{"compound": "chalcopyrite ZnSiP2", "system": "uniaxially strained by -1% along [110]", "method": "HSE12s", "calculated E_g^dir [eV]": 2.038, "E_strain [meV/atom]": 0.884, "σ (uniaxial, tension positive) [GPa]": -1.494, "experimental value": "unstrained ZnSiP2 (I-42d): smallest direct gap = 2.96 eV (298 K)"}
{"compound": "Pb4SnSe2Te3", "space_group": "R3m", "method": "r2SCAN0", "calculated E_g^dir [eV]": 1.257}
{"compound": "Ga3AlPAs3", "space_group": "Amm2", "method": "HSE", "calculated E_g^dir [eV]": 1.730}
{"compound": "MgZn3Hg2S5Se", "space_group": "Cm", "method": "LDA", "calculated E_g^dir [eV]": 0.560}
{"compound": "Pb2ScTaO6", "space_group": "P4/mmm", "method": "HSE", "calculated E_g^dir [eV]": 3.152}
{"compound": "CsAgS", "space_group": "P-6m2", "system": "at the lattice parameters of RbAgS", "method": "HSE", "calculated E_g^dir [eV]": 1.836}
{"compound": "post-perovskite MgGeO3", "space_group": "Cmcm", "system": "+1% biaxial strain in the (100) plane, other dimensions held", "method": "HSE12", "calculated E_g^dir [eV]": 5.119, "experimental value": "unstrained MgGeO3 (Pbca): optical gap = 5.68 eV (polycrystal, 295 K, diffuse reflectance)"}
{"compound": "Ba2HfZrN4", "space_group": "I-4", "method": "M06-HF", "calculated E_g^dir [eV]": 7.977}
{"compound": "Cu2Ga2SO3", "space_group": "Cm", "system": "at the lattice parameters of Cu2In2SO3", "method": "evGW0@PBEsol", "calculated E_g^dir [eV]": 1.627}
{"compound": "B2NP", "space_group": "I-42d", "system": "+1% uniaxial strain along [100]", "method": "GGA-PBEsol", "calculated E_g^dir [eV]": 2.104}
{"compound": "Ta2O5", "space_group": "Pmmn", "system": "at the lattice parameters of V2O5", "method": "rVV10", "calculated E_g^dir [eV]": 2.925, "experimental value": "unstrained Ta2O5 (Amm2): band gap = 4.0 eV (powder, diffuse reflectance)"}
{"compound": "ScGaN2", "space_group": "Cm", "system": "+1% uniaxial strain along [010]", "method": "r²SCAN", "calculated E_g^dir [eV]": 2.232}